Crystal  Symmetry  Case  Method  Remark  Result  measured
In₅BP₂As₄  #99  -  TM  doubtful: it includes the strain energy of another functional's geometry  E_f 0.2 eV per atom  -
Na₂CdPb intermetallic  #63  -  PET-MAD-S 1.6 (machine-learned potential)  -  wavenumber of the lowest-lying optical phonon at the Brillouin zone centre (negative if imaginary) 37.91 cm^-1  -
B-type Y₂O₃  -  under an applied pressure of 5 GPa  PBEsol  -  median energy of optical excitations 8.884 eV  -
hafnium vanadium tungsten carbide Hf₂VWC₄  #12  -  LAK  doubtful: it includes the strain energy of another functional's geometry  E_f -0.6 eV per atom  -
ScPt5In2  I4/mmm  -1.5% biaxial strain in the (001) plane  LDA  -  calculated bandgap 0.0 eV  -
Sn₃Si₆C  #44  -  mBEEF  -  calculated bandgap 0.0 eV  -
Cu2Li2MoO4  C2/m  -  r²SCAN  -  average volume per atom 10 Å^3/atom  -
Ta₄SnC₂Se  #187  -  r²SCAN  -  DOS within ~0.2 eV of E_F 0.363 states/eV per atom  -
HfSe2  P63/mmc  -  optPBE-vdW  -  average volume per atom 26 Å^3/atom  -
BaPd2Ga  R-3m  -1.5% biaxial strain in the (0001) plane, other dimensions held  TASK  -  DOS within ~0.2 eV of E_F 0.417 states/eV per atom; ⟨v_F⟩ 5.856 10⁵ m/s  -
VAgCd2  P4/mmm  on the lattice of VCuCd2  PBEsol+DMFT  -  max. long-lived d moment (PM state) 3.657 μB; max. d-shell μ_inst 3.829 μB  -
MnAuZn6  P4/mmm  spins ferromagnetic  r²SCAN  -  DOS within ~0.4 eV of E_F 0.287 states/eV per atom; DOS spin polarization near E_F -23.76 %; largest local spin magnetic moment μ_spin 3.498 μB  -
Cu₂ZnGeTe₄  #121  (110) in-plane biaxial strain of +1%, no out-of-plane cell relaxation  vdW-DF-cx  -  strain-induced change in total energy 2.273 meV per atom; average in-plane stress (tensile positive) 1.261 GPa  -
Sc2Pt6B  Fm-3m  on the lattice of Sc2Ni6B  v2-sregTM  -  DOS within ~0.2 eV of E_F 0.928 states/eV per atom  -
potassium niobium oxide KNbO₃  #38  -  revPBE0  doubtful: a reported test of magnetic order or of stability may not show what is said of it  calculated bandgap 4.3 eV  -
Ta₃WCN₂  #44  -  r²SCAN  doubtful: two programs disagree under PBEsol  optical extinction coefficient at a wavelength of 589 nm 3.375; optical extinction coefficient at a wavelength of 193 nm 2.042  -
Pb₄Cd₂O₄BrCl₃  #1  -1.5% (010) biaxial strain  DSH  -  calculated bandgap 4.1 eV  -
TiAl₂Pt intermetallic  #123  -  PET-OMat-S (machine-learned potential)  -  elastic constant C44 82.71 GPa; ν_H 0.307; longitudinal sound velocity v_l (polycrystalline) 5.265 km/s; transverse sound velocity v_t of the polycrystalline aggregate 2.779 km/s; elastic Debye temperature θ_D 372.7 K  -
manganese aluminum germanide MnAl₆Ge₂  #189  at the lattice parameters of MnAl₆Sn₂  HSE06  -  magnetic moment per atom 0.2 μ_B/atom  -
tin sulfide SnS  #194  -  SevenNet-0 (machine-learned potential)  -  average volume per atom 25 Å^3/atom  SnS (Pnma): volume = 24.19 Å³/atom (diffraction)
B8P6SbAs  Amm2  -3.6% uniaxial strain along [001]  GW (G0W0@r2SCAN)  -  calculated bandgap 1.3 eV  -
Nb7Ni  Im-3m  -  HSE06  -  average volume per atom 17 Å^3/atom  -
Zr₃PtNiCuAl₃  #174  -  mBEEF  -  E_f -0.8 eV per atom  -
HfSi6C3Ge4  R3m  -  PET-MAD-S 1.6 (machine-learned potential)  -  Voigt–Reuss–Hill shear modulus 19.10 GPa; isotropic Young's modulus in the Voigt–Reuss–Hill (VRH) scheme 54.14 GPa; elastic constant C11 169.8 GPa; elastic constant C12 66.66 GPa; elastic constant C13 68.58 GPa; elastic constant C33 243.5 GPa  -